Calculated properties

When B2 CdAg is calculated with PBEsol+U, the volume is 18.2 Å³/atom. In experiments on it, the volume is 18.46 Å³/atom (diffraction).
When Cr5Te8 [P-3m1] (biaxial ε∥ = -2%, (0001) plane) is calculated with DFT-PBE, the lattice constant a is 7.734 Å, the lattice constant c is 6.321 Å, the density is 6.495 g/cm³, the mean distance to the nearest neighbour is 2.722 Å, the shortest distance from Cr to its first shell of neighbours is 2.707 Å and the longest distance from Cr to its first shell of neighbours is 3.161 Å.